{"compound": "MgHfIrAl", "space_group": "F-43m", "method": "HSE06 hybrid DFT", "theoretical band gap [eV]": 1.52}
{"compound": "In5P3Sb2", "space_group": "No. 119", "method": "BEEF-vdW", "theoretical band gap [eV]": 0.00}
{"compound": "YCrF6", "space_group": "R-3", "method": "r2SCAN meta-GGA", "remark": "doubtful", "me* [mₑ]": 1.53}
{"compound": "B19 TiAu martensite", "system": "(001) biaxial strain, ε = +0.5%", "method": "MS-PBEl", "magnetization M [μ_B/atom]": 0.55}
{"compound": "Ta3Pt4Cu", "space_group": "No. 47", "system": "constrained to the Ta3Ru4Cu lattice", "method": "r2SCAN meta-GGA", "theoretical band gap [eV]": 0.00}
{"compound": "BaLaCuS3", "space_group": "No. 63", "method": "SevenNet-l3i5 (machine-learned potential)", "ΔHf [eV atom⁻¹]": -1.74}
{"compound": "Li2BaBiP", "space_group": "I4mm", "method": "DFT (PBEsol)", "volume [Å^3/atom]": 23.7}
{"compound": "half-Heusler LiZnP", "method": "HSE06@PBE", "theoretical band gap [eV]": 1.91, "experimental value": "band gap 2.04 eV (half-Heusler)"}
{"compound": "Hg2SSe", "space_group": "No. 115", "method": "HSE12", "theoretical band gap [eV]": 0.31}
{"compound": "CaYIrRh3", "space_group": "No. 160", "method": "HSE06 hybrid DFT", "DOS near EF (about ±0.4 eV) [states/eV per atom]": 0.568, "highest phonon frequency at q = 0 for the cell used in the calculation [1/cm]": 252.8, "ΔH_mix relative to CaYIr4 (F-43m) and CaYRh4 (F-43m) [meV atom⁻¹]": -7.035}
{"compound": "MgSO4", "space_group": "No. 31", "method": "r2SCAN meta-GGA", "bulk elastic modulus [GPa]": 86, "experimental value": "MgSO4 (Cmcm): bulk modulus 64.11 GPa (neutron powder diffraction to 6.4 GPa at room temperature)"}
{"compound": "FeCoSi2", "space_group": "No. 123", "method": "DFT (PBEsol)", "theoretical band gap [eV]": 0.00}